Calculated properties

Formula, Symmetry, Theory, Result, experiment
sodium hexafluoroniobate (NaNbF₆), "Fm-3m, cubic", AFQMC on the volume (with the RPA's size correction), AFQMC equilibrium volume 17.93 Å³/atom; relative AFQMC correction to the equilibrium volume -1.5 %, -
SrAuSF, "Cmme, orthorhombic", AFQMC on the volume (with the RPA's size correction), AFQMC equilibrium volume 19.66 Å³/atom; relative AFQMC correction to the equilibrium volume -0.3 %; B0 (AFQMC) 59 GPa, -
SrC2, R-3m, AFQMC on the volume (with the RPA's size correction), AFQMC equilibrium volume 16.43 Å³/atom; relative AFQMC correction to the equilibrium volume -1.1 %; B0 (AFQMC) 53 GPa, SrC2 (I4/mmm): volume = 19.09 Å³/atom (diffraction)
ScSbO₄, "P2/c, monoclinic", AFQMC on the volume (with the RPA's size correction), AFQMC equilibrium volume 11.54 Å³/atom; relative AFQMC correction to the equilibrium volume -1.0 %; B0 (AFQMC) 183 GPa, -
Be₃Zn₃P₄, "Pmm2, orthorhombic", AFQMC on the volume (with the RPA's size correction), AFQMC equilibrium volume 15.95 Å³/atom; relative AFQMC correction to the equilibrium volume 0.8 %; B0 (AFQMC) 83 GPa, -
ordered Mg₀.₂₅Zn₀.₇₅O, "I4/mmm, tetragonal", AFQMC on the volume (with the RPA's size correction), AFQMC equilibrium volume 9.70 Å³/atom; relative AFQMC correction to the equilibrium volume 0.8 %; B0 (AFQMC) 168 GPa, -
cotunnite-type zirconium dioxide, "Pnma, orthorhombic", AFQMC on the volume (with the RPA's size correction and r2SCAN's curve), AFQMC equilibrium volume 9.99 Å³/atom; B0 (AFQMC) 235 GPa, bulk modulus = 316 GPa (OII); ZrO2 (P21/c): volume = 11.74 Å³/atom (diffraction)
Ge5Si3O16, Cmmm, AFQMC on the volume (with the RPA's size correction), AFQMC equilibrium volume 8.72 Å³/atom; relative AFQMC correction to the equilibrium volume 0.0 %; B0 (AFQMC) 264 GPa, -